Calculated properties

r2SCAN gives Ga4CaO7 (No. 15) (+1.6% strain applied along the [100] axis) a lattice parameter a of 13.37 Å, a unit-cell parameter b of 9.099 Å, a lattice parameter c of 5.625 Å, a mass density of 4.341 g cm⁻³, an avg. NN distance r_NN of 1.874 Å and a shortest Ca–X distance (X in the first shell) of 2.328 Å.
r2SCAN gives MgSr5Ba3 (No. 44) (+0.75% (010) biaxial strain) a lattice parameter a of 5.096 Å, a unit-cell parameter b of 13.69 Å, a lattice parameter c of 13.97 Å, a mass density of 2.979 g cm⁻³, an avg. NN distance r_NN of 4.015 Å and a shortest Mg–X distance (X in the first shell) of 3.930 Å.
r2SCAN predicts that TiSrP2O8 (No. 15) has a lattice parameter a of 16.51 Å, a unit-cell parameter b of 5.184 Å, a lattice parameter c of 8.151 Å, a mass density of 3.467 g cm⁻³, an avg. NN distance r_NN of 1.650 Å and an interaxial angle β in the conventional cell of 116.7 deg. Measurements on it find a = 16.462, b = 5.172, c = 8.119 Å (single crystal, single-crystal X-ray diffraction, on the paper's own axes) and a density of 3.492 g/cm³ (single crystal, 298 K, X-ray density, single-crystal X-ray diffraction).
PBEsol gives wurtzite BeO (P63mc) a lattice parameter a of 2.696 Å, a lattice parameter c of 4.378 Å, a mass density of 3.014 g cm⁻³ and an avg. NN distance r_NN of 1.646 Å. When it is measured, a = 2.698, c = 4.377 Å (alpha, 298 K) and the density is 3.02 g/cm³ (wurtzite, ceramic, 298 K).
r²SCAN+rVV10 predicts that PtMnO4 (No. 12) has a lattice parameter a of 9.961 Å, a unit-cell parameter b of 2.990 Å, a lattice parameter c of 5.190 Å, a mass density of 7.900 g cm⁻³, an avg. NN distance r_NN of 1.935 Å and an interaxial angle β in the conventional cell of 121.3 deg.
r2SCAN gives Ti5C3P2 (No. 166) a lattice parameter a of 3.173 Å, a lattice parameter c of 41.60 Å, a mass density of 4.633 g cm⁻³ and an avg. NN distance r_NN of 2.228 Å.
PBEsol predicts that Ni7Co2Fe3 (No. 5) (-2% (001) biaxial strain) has a lattice parameter a of 8.337 Å, a unit-cell parameter b of 4.846 Å, a lattice parameter c of 6.101 Å, a mass density of 9.381 g cm⁻³, an avg. NN distance r_NN of 2.404 Å and a shortest Ni–X distance (X in the first shell) of 2.404 Å.
PBEsol predicts that PuNaCO5 (No. 194) (+2.4% (11-20) biaxial strain) has a lattice parameter a of 5.094 Å, a lattice parameter c of 9.524 Å, a mass density of 5.670 g cm⁻³, an avg. NN distance r_NN of 1.678 Å, a shortest Na–X distance (X in the first shell) of 2.871 Å and a longest center-to-vertex distance in the Na coordination polyhedron of 3.056 Å.
r²SCAN+D3(BJ) gives C4H6 (No. 12) a lattice parameter a of 7.276 Å, a mass density of 1.033 g cm⁻³, an avg. NN distance r_NN of 1.115 Å, an interaxial angle β in the conventional cell of 103.7 deg, a shortest H–X distance (X in the first shell) of 1.091 Å and a longest center-to-vertex distance in the H coordination polyhedron of 1.093 Å. When C4H6 (C2/m) is measured, a = 7.159, b = 6.455, c = 4.078 Å (5 K, high-resolution neutron powder diffraction, on the paper's own axes).
r²SCAN+D3(BJ) predicts that C6H5FN2 (P-1) has a lattice parameter a of 5.957 Å, a unit-cell parameter b of 6.962 Å, a lattice parameter c of 7.781 Å, a mass density of 1.471 g cm⁻³, an avg. NN distance r_NN of 1.124 Å and a shortest N–X distance (X in the first shell) of 1.154 Å.
PBEsol gives ZrW2MoSi4 (C2/m) a lattice parameter a of 8.925 Å, a unit-cell parameter b of 4.218 Å, a lattice parameter c of 6.618 Å, a mass density of 8.977 g cm⁻³, an avg. NN distance r_NN of 2.477 Å and an interaxial angle β in the conventional cell of 97.76 deg.
r2SCAN gives SnIn7Pt4Rh2 (No. 6) (-0.8% strain applied along the [100] axis) a lattice parameter a of 7.162 Å, a unit-cell parameter b of 4.205 Å, a lattice parameter c of 9.969 Å, a mass density of 10.88 g cm⁻³, an avg. NN distance r_NN of 2.694 Å and a shortest Rh–X distance (X in the first shell) of 2.721 Å.
r2SCAN predicts that ordered Al0.5Ga0.5Te (No. 129) (-1% (001) biaxial strain) has a lattice parameter a of 4.099 Å, a lattice parameter c of 11.77 Å, a mass density of 5.911 g cm⁻³, an avg. NN distance r_NN of 2.879 Å, a shortest Al–X distance (X in the first shell) of 2.858 Å and a longest center-to-vertex distance in the Al coordination polyhedron of 2.929 Å.
r²SCAN+D3(BJ) gives SnNbMo2S8 (No. 38) a lattice parameter a of 12.15 Å, a unit-cell parameter b of 6.776 Å, a lattice parameter c of 11.48 Å, a mass density of 4.639 g cm⁻³, an avg. NN distance r_NN of 2.440 Å and a shortest Sn–X distance (X in the first shell) of 2.554 Å.
r2SCAN gives InCdZnNaS4 (No. 1) a lattice parameter a of 4.060 Å, a unit-cell parameter b of 7.135 Å, a lattice parameter c of 7.645 Å, a mass density of 3.801 g cm⁻³ and an avg. NN distance r_NN of 2.425 Å.
PBEsol gives Cd4Te2SSe (Cm) a lattice parameter a of 16.27 Å, a unit-cell parameter b of 4.413 Å, a lattice parameter c of 7.603 Å, a mass density of 5.613 g cm⁻³, an avg. NN distance r_NN of 2.634 Å and an interaxial angle β in the conventional cell of 117.8 deg.